{"formula": "InGeTe", "sg": "C2/m", "xc": "r2SCAN+rVV10", "cell volume per atom [Å³ per atom]": 31.1}
{"formula": "ordered Rb0.5Cs0.5IO3", "sg": "Pm", "xc": "LDA", "cell volume per atom [Å³ per atom]": 17.6}
{"formula": "Ag2NaTa3O9", "sg": "P-3m1", "xc": "r²SCAN", "cell volume per atom [Å³ per atom]": 12.4}
{"formula": "CuAgB2S4", "sg": "I-4", "case": "biaxial ε∥ = +1.2%, (100) plane", "xc": "r2SCANh", "cell volume per atom [Å³ per atom]": 15.3}
{"formula": "NbMoSeTe3", "sg": "P3m1", "xc": "r2SCAN+rVV10", "cell volume per atom [Å³ per atom]": 25.4}
{"formula": "CsRbK2ZnSb2", "sg": "R3m", "xc": "PBEsol+U", "cell volume per atom [Å³ per atom]": 45.6}
{"formula": "ZrNi5", "sg": "Cmmm", "xc": "HSE06", "cell volume per atom [Å³ per atom]": 12.0}
{"formula": "InAl5As3Bi3", "sg": "P3m1", "xc": "r²SCAN", "cell volume per atom [Å³ per atom]": 28.3}
{"formula": "Cd2SrS3", "sg": "Immm", "xc": "PBEsol", "cell volume per atom [Å³ per atom]": 21.9}
{"formula": "rock-salt mercury selenide", "lab value": "HgSe (F-43m): volume 28.07 Å³/atom (diffraction)", "xc": "mBEEF", "cell volume per atom [Å³ per atom]": 23.6}
{"formula": "Sn3GeO8", "sg": "P-4m2", "case": "+1% biaxial strain in the (110) plane", "xc": "r²SCAN", "cell volume per atom [Å³ per atom]": 12.9}
{"formula": "BeMgSn2Sb4", "sg": "I-42m", "xc": "HSE06", "cell volume per atom [Å³ per atom]": 31.0}
{"formula": "hcp Ru", "sg": "P63/mmc", "case": "+3% uniaxial strain along [11-20]", "lab value": "unstrained Ru (P63/mmc): volume 13.57 Å³/atom (diffraction)", "xc": "rev-vdW-DF2", "cell volume per atom [Å³ per atom]": 13.9}
{"formula": "Sr2Au3Si", "sg": "R-3m", "xc": "HSE06", "cell volume per atom [Å³ per atom]": 22.2}
{"formula": "La2CoGe", "sg": "R3m", "xc": "PBEsol", "cell volume per atom [Å³ per atom]": 27.7}
{"formula": "CaLiAl", "sg": "P-62m", "xc": "LDA", "cell volume per atom [Å³ per atom]": 23.6}
{"formula": "Ti4RhAg", "sg": "P4/mmm", "xc": "r²SCAN", "cell volume per atom [Å³ per atom]": 16.2}
{"formula": "Sr3CuAg2As3", "sg": "R32", "case": "at 2 GPa", "xc": "PET-OMat-S (machine-learned potential)", "cell volume per atom [Å³ per atom]": 24.0}
{"formula": "Sn3Ge2Pb7", "sg": "Cm", "xc": "PBEsol", "cell volume per atom [Å³ per atom]": 36.4}
{"formula": "In2Al4P3As3", "sg": "P3m1", "case": "biaxial ε∥ = -2%, (0001) plane", "xc": "PBEsol", "cell volume per atom [Å³ per atom]": 22.6}
{"formula": "TaMoSi", "sg": "Cmcm", "xc": "r2SCAN+rVV10", "cell volume per atom [Å³ per atom]": 15.5}
{"formula": "Mn3FeRu2Ni3Ga3", "sg": "Imm2", "xc": "PBEsol", "cell volume per atom [Å³ per atom]": 12.1}
{"formula": "B4P2AsSb", "sg": "R3m", "case": "at 6 GPa", "xc": "PBEsol", "cell volume per atom [Å³ per atom]": 13.1}
{"formula": "CaInO2I", "sg": "C2/m", "xc": "r2SCAN+D3(BJ)-ATM", "cell volume per atom [Å³ per atom]": 20.4}
{"formula": "trigonal Se", "sg": "P3121", "case": "-2% biaxial strain in the (0001) plane", "lab value": "unstrained Se (P3221): volume 27.10 Å³/atom (diffraction)", "xc": "PET-OMAD-S+D3(BJ) (machine-learned potential)", "remark": "doubtful: it relaxed to a cell whose proportions differ from the given one's by over 8%", "cell volume per atom [Å³ per atom]": 21.8}
{"formula": "VCo3", "sg": "Pm-3m", "lab value": "VCo3 (P6/mmm): volume 11.21 Å³/atom (diffraction)", "xc": "r2SCAN+rVV10", "cell volume per atom [Å³ per atom]": 10.4}
{"formula": "LaNi2SbAs", "sg": "Cmcm", "xc": "PBEsol", "cell volume per atom [Å³ per atom]": 18.3}
{"formula": "InBNP", "sg": "P3m1", "case": "under 5 GPa pressure", "xc": "LAK", "cell volume per atom [Å³ per atom]": 13.8}
{"formula": "In3NPAs", "sg": "Cm", "xc": "PBEsol", "cell volume per atom [Å³ per atom]": 22.4}
{"formula": "β-oxalic acid", "case": "under 1 GPa pressure", "lab value": "C2H2O4 (P21/c) at ambient pressure: volume 9.81 Å³/atom (298 K, diffraction)", "xc": "HSE06+D3(BJ)", "cell volume per atom [Å³ per atom]": 9.1}
{"formula": "rock-salt ZrN", "sg": "Fm-3m", "case": "-1.5% uniaxial strain along [111]", "lab value": "unstrained ZrN (Fm-3m): volume 11.99 Å³/atom (diffraction)", "xc": "vdW-DF3-opt1", "cell volume per atom [Å³ per atom]": 11.8}
{"formula": "magnesium cyanamide (MgCN2)", "sg": "R-3m", "case": "under 12 GPa pressure", "xc": "MACE-MPA-0 (machine-learned potential)", "cell volume per atom [Å³ per atom]": 10.4}